Calculated properties

compound & space group & case & functional & remark & top optical phonon [cm⁻¹] & experimental value \\
\hline
Co2Cu4AgPt & Pmm2 & - & MACE-MPA-0 (machine-learned potential) & without LO-TO splitting & 222 & - \\
HfO$_6$PbSr$_2$ & R3, no. 146 & - & r2SCAN & doubtful; without LO-TO splitting & 744 & - \\
CoNi2 & P-3m1 & - & MACE-MPA-0 (machine-learned potential) & without LO-TO splitting & 246 & - \\
C$_6$F$_8$O$_4$ & P$\bar{1}$, no. 2 & at 6 GPa & HSE06+D3(BJ) & without LO-TO splitting & 1889 & - \\
AgCu$_3$Ni$_2$ & P4/mmm, no. 123 & - & EAM (force field) & doubtful: it relaxed to a cell whose proportions differ from the given one's by over 8%; without LO-TO splitting & 272 & - \\
BOs$_6$Si$_2$ & P$\bar{6}$2m, no. 189 & - & HSE06 & without LO-TO splitting & 675 & - \\
Cu$_2$S$_2$Sr & I4/mmm, no. 139 & - & PBEsol & without LO-TO splitting & 307 & - \\
Cd$_2$LuPt & Cmcm, no. 63 & - & PET-OMat-S (machine-learned potential) & without LO-TO splitting & 151 & - \\
AuCu$_2$GaLu$_4$ & R$\bar{3}$m, no. 166 & - & PBEsol & without LO-TO splitting & 162 & - \\
Rb3NbSeTe3 & R3m & - & PET-OMat-S (machine-learned potential) & without LO-TO splitting & 306 & - \\
STe$_2$Zn$_3$ & C222, no. 21 & - & PBEsol & without LO-TO splitting & 258 & - \\
ordered InZrSe$_{1.5}$S$_{1.5}$ & Pm, no. 6 & - & MACE-MPA-0 (machine-learned potential) & without LO-TO splitting & 257 & - \\
BiIn$_3$Sn & P2$_1$/m, no. 11 & - & MACE-MPA-0 (machine-learned potential) & doubtful: it relaxed to a cell whose proportions differ from the given one's by over 8%; without LO-TO splitting & 105 & - \\
O$_{19}$Ta$_7$Y & P$\bar{6}$c2, no. 188 & +1% biaxial strain in the (0001) plane & PBEsol & without LO-TO splitting & 972 & - \\
Mo$_5$Ti$_3$ & P4/mmm, no. 123 & - & PBEsol & without LO-TO splitting & 277 & - \\
layered LiCoO2 & R-3m & - & PET-MAD-S 1.6+D3(BJ) (machine-learned potential) & without LO-TO splitting & 607 & highest zone-centre phonon = 594 cm⁻¹ (powder, Raman mapping) \\